Simulation summary

Ba3ZrIr2O9 (P63/mmc) by DFT-r2SCAN → single-axis rms displacement u_rms (Ba, 298 K) 0.081 Å, single-axis rms displacement u_rms (Zr, 298 K) 0.055 Å, single-axis rms displacement u_rms (Ir, 298 K) 0.050 Å, single-axis rms displacement u_rms (O, 298 K) 0.083 Å
BaGa2SiSe6 (P1) by r2SCAN and r2SCAN+rVV10 → ε(0) 13
GeO2 (Pna21) by DFT-r2SCAN → frequency of the most intense Raman mode 424 1/cm, percentage share of the strongest Raman line in the spectrum's area 74, Raman efficiency dS/dΩ of the most intense line 250 ×10⁻⁹ per cm per sr, sum of the scattering efficiencies of all Raman lines 340 ×10⁻⁹ per cm per sr, average ion-clamped dielectric constant 2.69; vs observed: GeO2 (P42/mnm): electronic permittivity 4.4 (along c)
kyawthuite (bismuth antimonate) by DFT-HSE06 → high-frequency dielectric constant 4.71, refr. index 2.17, refractive index anisotropy (Δn) 0.106, optical reflectivity at photon energies below Eg 0.136, electronic polarizability volume 10.4 Å³ per formula unit
K(HF)(H2PO4) (P21/c) by DFT-r2SCAN → max. phonon frequency 3079 1/cm, frequency of the highest longitudinal optical (LO) mode at the Γ point 3079 1/cm, average phonon frequency ⟨ω⟩ 757 1/cm, TD derived from the average phonon frequency 1453 K, largest frequency gap in the phonon band structure 928 1/cm, zero-point energy 140.9 meV per atom
Ba3 O1 Te2 (Pnma, no. 62), at T = 600 K by r2SCAN+rVV10 → intragrain lattice thermal conductivity along a for a grain size of 100 nm 0.46 W/mK, grain-interior phonon thermal conductivity parallel to b at 100 nm grain size 0.85 W/mK, grain-interior phonon thermal conductivity parallel to c at 100 nm grain size 0.43 W/mK
O6 Pt1 Sr3 (R-3, no. 148), at T = 300 K by DFT-r2SCAN → phonon thermal conductivity (κph) 5.1 W/mK, lattice contribution to thermal conductivity in the isotopically pure limit 5.1 W/mK, κ_lat (grain size 100 nm) 3.0 W/mK, phonon thermal diffusivity 2.4 mm²/s, volumetric specific heat at constant volume 2.15 MJ/(m³ K), heat-capacity-weighted phonon–phonon linewidth in per cent of frequency 2.0
SrTe2 (I4/mcm), electrons by r2SCAN + spin-orbit coupling (remark: The undoped crystal's own electrons and holes change the coefficient by 10 μV/K or more up to 10¹⁸ per cm³ at 600 K and up to 10¹⁹ at 900 K, and the second set's often at heavier doping and lower temperature too. Those values hang on the gap, and on giving electrons and holes the same relaxation time. r2SCAN usually makes a gap too narrow. HSE06 gives these bands a gap of 0.84 eV) → peak thermoelectric power factor per relaxation time at 300 K for a thermopower magnitude of 100 μV/K or more 49 ×10¹⁰ W/(m K² s)
Ge1 O6 Sr1 Te1 (P312, no. 149) by DFT-r2SCAN → O c-axis RMS displacement at 298 K 0.088 Å, root-mean-square displacement of oxygen perpendicular to the c axis at 298 K 0.081 Å
hexagonal diyttrium dioxide sulfide by DFT-r2SCAN → avg. on-site spring constant k of Y 215 N/m, avg. on-site spring constant k of O 169 N/m, avg. on-site spring constant k of S 117 N/m
Ag2 Cr1 O2 (P-3m1, no. 164) by r2SCAN+U → NN Cr–O separation 1.98 Å, NN Ag–O separation 2.20 Å
F8 Mg1 Ni3 (R-3m, no. 166), at T = 600 K by r2SCAN+U+rVV10 → frequency ω at which the normalized cumulative κL of 100 nm grains reaches 50% 99 1/cm, frequency ω at which the normalized cumulative κL of 100 nm grains reaches 90% 231 1/cm
C4H12BKO12Sr (P1, no. 1) by r2SCAN+rVV10 and r2SCAN → square of the largest thickness-shear coupling factor k 11.6 %, max. e31,f (clamped film) 0.49 C m⁻², maximum piezoelectric energy-harvesting figure of merit (FOM) 4.9 GPa
Ba3Rh(CN)3 (P63/m) by r2SCAN + spin-orbit coupling (remark: The undoped crystal's own electrons and holes change the coefficient by 10 μV/K or more up to 10¹⁹ per cm³ at 600 K and up to 10²⁰ at 900 K, and the second set's often at heavier doping and lower temperature too. Those values, of which some even have their sign reversed, hang on the gap, and on giving electrons and holes the same relaxation time. r2SCAN usually makes a gap too narrow. HSE06 gives these bands a gap of 0.97 eV) → undoped electrical conductivity over relaxation time along the a axis at 300 K 8e-05 ×10¹⁸ per Ω m s, undoped electrical conductivity over relaxation time along the a axis at 600 K 0.043 ×10¹⁸ per Ω m s, undoped electrical conductivity over relaxation time along the a axis at 900 K 0.41 ×10¹⁸ per Ω m s, undoped electrical conductivity over relaxation time along the c axis at 300 K 7.4e-05 ×10¹⁸ per Ω m s, undoped electrical conductivity over relaxation time along the c axis at 600 K 0.042 ×10¹⁸ per Ω m s, undoped electrical conductivity over relaxation time along the c axis at 900 K 0.42 ×10¹⁸ per Ω m s
β-cadmium diphosphide, holes in the valence band by r2SCAN + spin-orbit coupling → thermoelectric power (TEP) at 600 K with doping of 1e+18 per cubic centimetre 704 μV K⁻¹, thermoelectric power (TEP) at 600 K with doping of 1e+19 per cubic centimetre 506 μV K⁻¹, thermoelectric power (TEP) at 600 K with doping of 1e+20 per cubic centimetre 310 μV K⁻¹, thermoelectric power (TEP) at 600 K with doping of 1e+21 per cubic centimetre 127 μV K⁻¹
manganese(III) arsenate (P21/c, no. 14), at T = 300 K by r2SCAN+U → frequency ω at which the normalized cumulative κL of 100 nm grains reaches 50% 90 1/cm, frequency ω at which the normalized cumulative κL of 100 nm grains reaches 90% 315 1/cm
Ba2 Cu1 Ir1 O6 (I4/m, no. 87) by DFT-r2SCAN → single-axis rms displacement u_rms (Ba, 0 K) 0.036 Å, single-axis rms displacement u_rms (Cu, 0 K) 0.042 Å, single-axis rms displacement u_rms (Ir, 0 K) 0.026 Å, single-axis rms displacement u_rms (O, 0 K) 0.061 Å
Ag1 S3 Sr1 Y1 (C2/m, no. 12) by r2SCAN + spin-orbit coupling → undoped electrical conductivity over relaxation time along the best-conducting direction at 600 K 9.2e-05 ×10¹⁸ per Ω m s, undoped electrical conductivity over relaxation time along the best-conducting direction at 900 K 0.0068 ×10¹⁸ per Ω m s, second-largest eigenvalue of the σ/τ tensor at zero doping and 600 K 6.8e-05 ×10¹⁸ per Ω m s, second-largest eigenvalue of the σ/τ tensor at zero doping and 900 K 0.0051 ×10¹⁸ per Ω m s, smallest eigenvalue of the σ/τ tensor at zero doping and 600 K 1.5e-05 ×10¹⁸ per Ω m s, smallest eigenvalue of the σ/τ tensor at zero doping and 900 K 0.0011 ×10¹⁸ per Ω m s
Cu2 Se2 Si1 Te2 Zn1 (Fmm2, no. 42), at T = 600 K by DFT-r2SCAN → phonon thermal conductivity (κph) 2.4 W/mK, lattice contribution to thermal conductivity in the isotopically pure limit 2.5 W/mK, κ_lat (grain size 100 nm) 1.5 W/mK, phonon thermal diffusivity 1.4 mm²/s, volumetric specific heat at constant volume 1.71 MJ/(m³ K), heat-capacity-weighted phonon–phonon linewidth in per cent of frequency 5.0
palladium(IV) oxide (R-3m, no. 166), at T = 300 K by r2SCAN+rVV10 → phonon frequency below which 50% of the heat is carried 136 1/cm, phonon frequency below which 90% of the heat is carried 245 1/cm
CdSiP2 (I-42d) by DFT-r2SCAN → Frohlich parameter (hole) 0.25, electron polaron coupling constant α 0.25
Hf2 Pt4 Sb4 Zr1 (I-42m, no. 121), conduction-band electrons by r2SCAN + spin-orbit coupling (remark: The undoped crystal's own electrons and holes change the coefficient by 10 μV/K or more up to 10¹⁸ per cm³ at 900 K, and the second set's often at heavier doping and lower temperature too. Those values hang on the gap, and on giving electrons and holes the same relaxation time. HSE06 gives these bands a gap of 1.33 eV) → thermoelectric power (TEP) at 900 K with doping of 1e+18 per cubic centimetre -687 μV K⁻¹, thermoelectric power (TEP) at 900 K with doping of 1e+19 per cubic centimetre -539 μV K⁻¹, thermoelectric power (TEP) at 900 K with doping of 1e+20 per cubic centimetre -346 μV K⁻¹, thermoelectric power (TEP) at 900 K with doping of 1e+21 per cubic centimetre -169 μV K⁻¹
Ag1 F6 Ti1 (P-1, no. 2), at T = 300 K by DFT-r2SCAN → phonon thermal conductivity (κph) 2.1 W/mK, lattice contribution to thermal conductivity in the isotopically pure limit 2.1 W/mK, κ_lat (grain size 100 nm) 1.8 W/mK, phonon thermal diffusivity 0.82 mm²/s, volumetric specific heat at constant volume 2.52 MJ/(m³ K), heat-capacity-weighted phonon–phonon linewidth in per cent of frequency 6.7
SeO2 (P212121) by r2SCAN+rVV10 → avg. on-site spring constant k of Se 474 N/m, avg. on-site spring constant k of O 235 N/m